DFT results

| Crystal | Space group | System | Method | Cell volume per atom [A^3/atom] | measured |
|---|---|---|---|---|---|
| Zr3O | P6322 | +0.5% isotropic strain within the (0001) plane | PBEsol | 17.5 | unstrained Zr3O (R-3c): volume = 17.83 Å³/atom (diffraction) |
| C4N5S3 | P-1 | - | HSE06+D3(BJ) | 13.5 | volume = 14.26 Å³/atom (293 K, diffraction) |
| boron monosulfide | P-3m1 | - | rev-vdW-DF2 | 13.8 | - |
| CoOBr | Pmmn | - | BEEF-vdW | 17.1 | - |